GGA-PBEsol run on WTe2, 2D form finished: average distance from each atom to its closest neighbor = 2.720 Å, vertical height h between the lowest and highest atoms = 3.633 Å, lattice constant a = 3.506 Å, average distance from the W site to its 6 nearest neighbors = 2.720 Å
r²SCAN run on SrNbPS6 (P312, #149), cell parameters taken from SrNbSbS6 finished: theoretical band gap = 0.00 eV
PET-MAD-S 1.6 (machine-learned potential) run on CsRbPtCl6 (F-43m), at 4 GPa finished: lowest q = 0 optical phonon frequency ν_opt (minus sign if imaginary) = 81.87 1/cm
GGA-PBEsol run on Ca2TiSnO6 (P4/mmm), on the lattice of Pb2TiSnO6 finished: average distance from each atom to its closest neighbor = 2.125 Å, average distance from the Ca site to its 12 nearest neighbors = 2.828 Å
MACE-MPA-0+D3(BJ) (machine-learned potential) run on ScSb3Se4Te2 (R3m, #160) (remark: without LO-TO splitting) finished: ω_max(Γ) = 254 1/cm
PBE+D3(BJ) run on As2Te3 (C2/m, #12), ε_[100] = +0.8%, uniaxial (remark: without LO-TO splitting) finished: ω_max(Γ) = 191 1/cm [experimental value: unstrained As2Te3 (alpha, monoclinic, C2/m): highest zone-centre phonon 200 cm⁻¹ (powder, 300 K, Raman spectroscopy)]
GLLB-SC run on cubic K2TeBr6 (Fm-3m) finished: harmonic average of the effective mass of holes over crystal directions = 1.619 m0
EAM (force field) run on CoNiCu (Cm), -3% uniaxial strain along [010] finished: atomic volume = 11.2 Å3/atom
GGA-PBE run on W3GeSi5 (Cm, #8), shear strain of +4.5% between the [001] and [010] directions finished: strain energy = 17.39 meV/atom, σ_shear = 8.784 GPa
PET-MAD-S 1.6 (machine-learned potential) run on HfNb7C2N6 (Pmm2), at 10 GPa finished: atomic volume = 10.6 Å3/atom
GGA-PBE run on Mg2CdZnSe4 (Pm), -1% uniaxial strain along [100] finished: strain energy = 0.519 meV/atom, tension-positive uniaxial stress = -0.617 GPa
GFN1-xTB (tight binding) run on WS3 (P4/nmm), at 3 GPa (remark: doubtful: it relaxed to a cell whose proportions differ from the given one's by over 8%) finished: atomic volume = 25.1 Å3/atom
PET-OMat-S+D3(BJ) (machine-learned potential) run on kesterite-type Cu2ZnGeSe4, -2.25% (001) biaxial strain finished: strain energy = 5.152 meV/atom, average of the two in-plane principal stresses (tension taken as positive) = -1.732 GPa
HSE run on ZrGe2SiO8 (C2/m, #12) finished: theoretical min. direct gap = 4.373 eV
r²SCAN run on Cd2Bi2S4IBr (Cm), +3.6% biaxial strain in the (001) plane finished: harmonic average of the effective mass of holes over crystal directions = 1.189 m0, strain energy = 12.53 meV/atom, average of the two in-plane principal stresses (tension taken as positive) = 2.050 GPa
revPBE+D3 run on Al2PAs (R3m, #160) finished: theoretical min. direct gap = 2.126 eV
GGA-PBEsol run on CuGaO2 (Cmc21, #36), at a pressure of 2.5 GPa finished: atomic volume = 11.1 Å3/atom [experimental value: CuGaO2 (R-3m) at ambient pressure: volume 11.32 Å³/atom (diffraction)]
r²SCAN run on Al3As2Sb (I-4m2, #119), ε_[001] = +1.5%, uniaxial finished: theoretical band gap = 1.46 eV
PET-MAD-S 1.6 (machine-learned potential) run on Ta2NbWO8 (P2/m, #10) finished: bulk modulus = 255 GPa
GGA-PBE run on Ta4AsBr (P4mm, #99) finished: atomic volume = 20.8 Å3/atom
GGA-PBE run on Sr2ZrSnO6 (P4/mbm) (remark: without LO-TO splitting) finished: ω_max(Γ) = 766 1/cm
HSE run on ScCu2GaO4 (P312, #149) (remark: doubtful: it includes the strain energy of another functional's geometry) finished: ΔE relative to the P-3m1 configuration = -1.783 meV/atom
GGA-PBE run on Ge2ZrHfO6 (P4/mmm, #123) finished: formation energy per atom = -2.12 eV/atom
r²SCAN run on TiMoN2 (P63/mmc, #194), -2% (0001) biaxial strain finished: density of states within about 0.2 eV of the Fermi energy = 0.557 states/eV per atom